First-principles data

FeGa2Al (No. 136)
functional: r2SCAN
net magnetization: 0.00 μB per atom

NaAgPdSe2 (Cmc21)
functional: r²SCAN+rVV10
G: 16 GPa
elastic modulus: 43 GPa

GaV2O4 (No. 141)
functional: r²SCAN+U
net magnetization: 0.00 μB per atom

KLiTiF5 (P4/nmm)
functional: r²SCAN+U
net magnetization: 0.00 μB per atom

HfTiMn3Si (No. 160)
functional: r2SCAN
bulk modulus B: 107 GPa

vanadium(III) oxyfluoride (No. 10)
functional: r²SCAN+U
formation energy from the elements: -2.78 eV atom⁻¹

SrCoN (I4/mmm)
functional: a test of r²SCAN's magnetic order (no splitting calculated)
remark: not an altermagnet
HSE06 mean altermagnetic band splitting: 0.000 eV

lithium iron(III) diphosphate (No. 5)
functional: r²SCAN+U
density ρ: 3.38 g/cc
formation energy ΔEcp relative to the most competing phases: -22 meV per atom

Th2SbON (P3m1)
functional: r²SCAN+rVV10
formation energy from the elements: -2.35 eV atom⁻¹

Al2IrO5 (No. 63)
functional: r2SCAN
formation energy from the elements: -2.22 eV atom⁻¹

Zr3Mn3GaSn4 (No. 194)
functional: r2SCAN
G: 66 GPa
elastic modulus: 162 GPa

CuVO4 (No. 11)
functional: r²SCAN+U
calculated energy band gap: 0.40 eV

LuCuO3(11-20) (No. 185)
functional: r²SCAN+U
valence band maximum below the vacuum level: 5.93 eV

MnNbN (P4/nmm)
functional: PBEsol
G: 152 GPa
elastic modulus: 387 GPa

Ta2Te5 (No. 12)
functional: r²SCAN+rVV10
V/N: 27.2 Å^3/atom

Ti5O7 (C2/m), (20-3) surface
functional: r2SCAN
E_vac − EF: 2.54 eV

CrWO3(01-12) (No. 148)
functional: r²SCAN+U
E_surf: 1.55 J m-2

Mn2Au3Si (No. 11)
functional: r2SCAN
density ρ: 11.90 g/cc
formation energy ΔEcp relative to the most competing phases: 70 meV per atom
cohesive energy: 3.78 eV atom⁻¹
N(EF): 0.29 per eV per atom

ZrMn4Si2 (No. 136)
functional: r2SCAN
density ρ: 6.14 g/cc
formation energy ΔEcp relative to the most competing phases: 39 meV per atom
cohesive energy: 4.44 eV atom⁻¹
N(EF): 0.49 per eV per atom

La3Mg4Sb5O21 (No. 1)
functional: r²SCAN+U
G: 90 GPa
elastic modulus: 226 GPa

Mg3ZnO4 (No. 221)
functional: AFQMC on the volume (with the RPA's size correction)
volume from auxiliary-field quantum Monte Carlo: 9.47 Å^3/atom
volume correction ΔV/V from AFQMC: 0.6 %
B_AFQMC: 148 GPa

TaNbIr6 (No. 225)
functional: derived from the RPA on the volume (on r²SCAN's orbitals)
theoretical density from the RPA equilibrium volume: 20.03 g/cc

BaGa5Si3 (No. 57)
functional: r2SCAN
net magnetization: 0.00 μB per atom

trititanium pentaoxide (No. 36)
functional: r²SCAN+U
V/N: 11.9 Å^3/atom
experiment: Ti3O5 (Cmcm): volume 10.77 Å³/atom (diffraction)